Calculated properties

compound	space group	system	functional	remark	result	experiment
NbTi₃N₄	P4/mmm, no. 123	at the lattice parameters of HfTi₃N₄	r²SCAN	-	computed bandgap 0.0 eV	-
C15 ScNi₂	-	-	LDA	-	density of states N(E) averaged over approximately EF ± 0.2 eV 0.670 states/eV per atom	-
Hf4Si3GeS4	I-42m	-	PET-OMAD-S (machine-learned potential)	-	Voigt–Reuss–Hill shear modulus 84.55 GPa; VRH-averaged elastic modulus E 210.6 GPa; maximum zone-centre vibrational frequency of the computational cell 382.0 cm-1; enthalpy of mixing ΔH_mix from the P4/nmm end members HfSiS and HfGeS 3.279 meV per atom; VRH Poisson's ratio 0.245; polycrystalline longitudinal elastic wave velocity vl 5.447 km s⁻¹	-
HfTaVC2	R3m	-	PET-OMAD-S (machine-learned potential)	-	mean atomic volume 12 Å³/atom	-
griceite (LiF)	-	at 20 GPa	GGA-PBE	-	incompressibility 144 GPa	LiF (Fm-3m) at ambient pressure: bulk modulus = 65 GPa (isothermal, static compression)
PdSe	P63/mmc	-	GGA-PBEsol	-	ΔEf -0.3 eV/atom	-
SiGe	Pmma, no. 51	-	GW (G₀W₀@PBE)	-	computed bandgap 0.8 eV	Si0.5Ge0.5 (alloy, amorphous): optical gap = 1.43 eV (film, hydrogenated a-Si,Ge:H, about 50 at.% Ge, magnetron sputtered, Tauc plot)
BaAlGeH	P3m1, no. 156	(0001) biaxial strain, ε = -1%	LDA (VWN)	-	electron effective mass 0.26 m_e	-
TiWMoC₂	R3m, no. 160	-	GGA-PBEsol	-	out-of-plane (c-axis) ρλ product 8.274 10⁻¹⁶ Ω m²	-
Be₄TeSe₃	P4̄3m, no. 215	-	GGA-PBEsol	-	mean atomic volume 18 Å³/atom	-
zinc-blende TiC	F4̄3m, no. 216	-	GGA-PBEsol	-	ρ_calc 3.867 g/cm3; mean nearest-neighbor separation 2.029 Å; a-axis length 4.685 Å; average Ti-site bond length (4 nearest neighbors) 2.029 Å	TiC (Fm-3m): density = 4.91 g/cm³ (293 K)
NaNCO	R3m, no. 160	(0001) biaxial strain, ε = +2.4%	HSEsol	-	computed direct band gap 6.043 eV	-
rutile SnO₂	P4₂/mnm, no. 136	(001) biaxial strain, ε = +1.5%	AM05	-	directionally averaged hole effective mass (harmonic mean) 1.440 m_e; strain energy Es 4.572 meV per atom; direction-averaged in-plane stress σip (positive for tension) 4.032 GPa	-
half-Heusler TiNiSb	-	-	AM05	-	mean atomic volume 17 Å³/atom	volume = 16.92 Å³/atom (diffraction)
ScInN₂	P4̄m2, no. 115	(001) biaxial strain, ε = +1%	GGA-PBEsol	-	directionally averaged hole effective mass (harmonic mean) 1.156 m_e; Voigt–Reuss–Hill shear modulus 44.27 GPa; VRH-averaged elastic modulus E 119.9 GPa; elastic constant C11 227.4 GPa; elastic constant C12 78.09 GPa	-
tetragonal PbTiO₃	-	at 5 GPa	GGA-PBEsol	without LO-TO splitting	top zone-centre optical mode 598 cm-1	PbTiO3 (tetragonal, P4mm) at ambient pressure: highest zone-centre phonon = 794 cm⁻¹ (single crystal, A1(LO3) mode, Raman)